With HSE06, we obtain for MgP2 [Pna21] a calculated direct gap Eg^dir of 2.32 eV.

With HSE06, we obtain for SnZnCu2S4 [I-4] a calculated direct gap Eg^dir of 1.43 eV, a crystallographic density Dx of 4.51 g/cc and a decomposition energy ΔEd (compound minus competing phases) of -19 meV atom⁻¹. When SnZnCu2S4 (I-4) is measured, the density is 4.6 g/cm³ (tetragonal).

With HSE06, we obtain for Li2PbGeO4 [I-42m] a calculated direct gap Eg^dir of 4.35 eV.

With r2SCANh, we obtain for beta-K2SO4-type Ba2SiO4 a calculated direct gap Eg^dir of 6.25 eV, a crystallographic density Dx of 5.47 g/cc and a decomposition energy ΔEd (compound minus competing phases) of -77 meV atom⁻¹. Experiment gives it a density of 5.48 g/cm³ (Eu2+-activated phosphor).

Calculations on K2AuBi [Cmcm] with rev-vdW-DF2 yield a calculated direct gap Eg^dir of 1.08 eV.

Calculations on Cd5SeS4 [P21] with HSE06 yield a calculated direct gap Eg^dir of 2.08 eV.

Calculations on Tl2O3 [R-3c] with PBE0 yield a calculated direct gap Eg^dir of 0.62 eV, a crystallographic density Dx of 10.72 g/cc and a decomposition energy ΔEd (compound minus competing phases) of 29 meV atom⁻¹. Experiment gives Tl2O3 (Ia-3) a band gap of 1.4 eV (degenerate n-type). Experiment gives Tl2O3 (avicennite, bixbyite type, Ia-3) a density of 10.35 g/cm³.

Calculations on Bi2Ba5O2 [P4/mmm] with HSE06 yield a calculated direct gap Eg^dir of 0.72 eV.

With HSE06, we obtain for hexagonal β-CuSCN a calculated direct gap Eg^dir of 3.53 eV, a crystallographic density Dx of 2.81 g/cc and a decomposition energy ΔEd (compound minus competing phases) of 257 meV atom⁻¹. Experimentally, CuSCN (phase not stated) has a density of 2843 kg/m³ (298 K). Experimentally, CuSCN (rhombohedral beta-CuSCN, R3m) has a smallest direct gap of 3.84 eV (film, UV-vis absorption).

With HSE06, we obtain for Ag3LaS3 [R-3] a calculated direct gap Eg^dir of 2.28 eV, a crystallographic density Dx of 5.73 g/cc and a decomposition energy ΔEd (compound minus competing phases) of 22 meV atom⁻¹.

With HSE06, we obtain for FeZrSbO6 [P21/c] a calculated direct gap Eg^dir of 3.93 eV.

With HSE06, we obtain for Pb2SO4F2 [C2/c] a calculated direct gap Eg^dir of 5.16 eV.

With HSE06, we obtain for Mg3SeS2 [Cc] a calculated direct gap Eg^dir of 4.08 eV.

With HSE06, we obtain for V2SiO5 [I41/amd] a calculated direct gap Eg^dir of 3.08 eV.

With r²SCAN, we obtain for CdBeGe2As4 [I-4] a calculated direct gap Eg^dir of 0.72 eV.

With HSE06, we obtain for Sn2MgNa2S6 [C2/m] a calculated direct gap Eg^dir of 2.92 eV, a crystallographic density Dx of 3.39 g/cc and a decomposition energy ΔEd (compound minus competing phases) of -21 meV atom⁻¹.